Simulation summary

Cu3Au-type Au3Pd by MACE-MPA-0 (machine-learned potential) → bulk elastic modulus 141 GPa
trigonal NiCoIrSi6 (space group No. 156) by SevenNet-0 (machine-learned potential) → bulk elastic modulus 172 GPa
trigonal selenium (space group No. 154) by PBEsol+D3(BJ) → bulk elastic modulus 43 GPa [observed: bulk modulus 7.9 GPa (298 K, isothermal, crystalline)]
rhombohedral Pb2NCl (space group No. 166) by PET-MAD-S 1.6 (machine-learned potential) → bulk elastic modulus 59 GPa
monoclinic Ni2Co3Si10 (space group No. 12) by PET-OMat-S (machine-learned potential) → bulk elastic modulus 155 GPa
Mg7V (space group I4/mmm) by PET-OMat-S (machine-learned potential) (remark: doubtful) → bulk elastic modulus 47 GPa
Na2TaNbO6 (space group P4/mmm) by PBE → bulk elastic modulus 188 GPa
diamond cubic silicon (space group No. 227) by PBE → bulk elastic modulus 89 GPa [observed: bulk modulus 99 GPa (diamond)]
tetragonal InNi2Sb (space group No. 123) by PET-OMat-S (machine-learned potential) → bulk elastic modulus 105 GPa
tetragonal Ga6GdNa (space group No. 123) by MACE-MPA-0 (machine-learned potential) → bulk elastic modulus 46 GPa
HgZnSeTe (space group R3m) by Stillinger-Weber (force field) → bulk elastic modulus 53 GPa
hexagonal Pb3Si3N8 (space group No. 174) by PET-OMat-S (machine-learned potential) → bulk elastic modulus 98 GPa
hexagonal Cd2MgTe3 (space group No. 186) by AM05 → bulk elastic modulus 35 GPa
trigonal In4TeSeS2 (space group No. 156) by r²SCAN+D3(BJ) → bulk elastic modulus 27 GPa
rhombohedral PbGeSeTe (space group No. 160) by MACE-MPA-0 (machine-learned potential) → bulk elastic modulus 30 GPa
rhombohedral Mo3Ru4 (space group No. 166) by PET-OMat-S (machine-learned potential) → bulk elastic modulus 266 GPa
cubic In3Lu (space group No. 221) by PBEsol → bulk elastic modulus 63 GPa
B2 MgSc by PET-OMat-S (machine-learned potential) → bulk elastic modulus 47 GPa
trigonal Ga5ScN6 (space group No. 156) by PET-MAD-S 1.6 (machine-learned potential) → bulk elastic modulus 177 GPa
orthorhombic Al2LiNaSe4 (space group No. 20) by MACE-MPA-0 (machine-learned potential) → bulk elastic modulus 28 GPa
cubic perovskite NbBaO3 by AM05 → bulk elastic modulus 182 GPa
In3La (space group P4/mmm), on the lattice of Li3La by PBE → bulk elastic modulus 55 GPa
cubic Zn3Zr (space group No. 221) by PBEsol → bulk elastic modulus 110 GPa
tetragonal Al3Cu (space group No. 123) by PBE (remark: doubtful) → bulk elastic modulus 93 GPa
L21 InCu2Y by SevenNet-l3i5 (machine-learned potential) → bulk elastic modulus 85 GPa
B1 strontia by PBE → bulk elastic modulus 94 GPa [observed: bulk modulus 88 GPa (ultrasonic pulse-echo)]
rhombohedral Mg2PBr (space group No. 160), on the lattice of Mg2AsBr by PBE+D3(BJ) → bulk elastic modulus 24 GPa
cubic dicobalt phosphide (Co2P) (space group No. 225) by PBE → bulk elastic modulus 224 GPa
MgCd2CoO4 (space group R3m) by CHGNet 0.3.0 (machine-learned potential) (remark: not the ground state) → bulk elastic modulus 88 GPa
rock-salt TaC (space group Fm-3m) by CHGNet 0.3.0 (machine-learned potential) → bulk elastic modulus 269 GPa [observed: bulk modulus 330 GPa (298 K, isothermal)]
hexagonal NiRu2Co (space group No. 187) by PET-OMat-S (machine-learned potential) → bulk elastic modulus 233 GPa
YAlO3 (space group R-3c) by r²SCAN (remark: doubtful: the cell is unstable against strain in DFT) → bulk elastic modulus 212 GPa [observed: YAlO3 (GdFeO3-type perovskite, Pnma): bulk modulus 192 GPa (isothermal, from high-pressure compression)]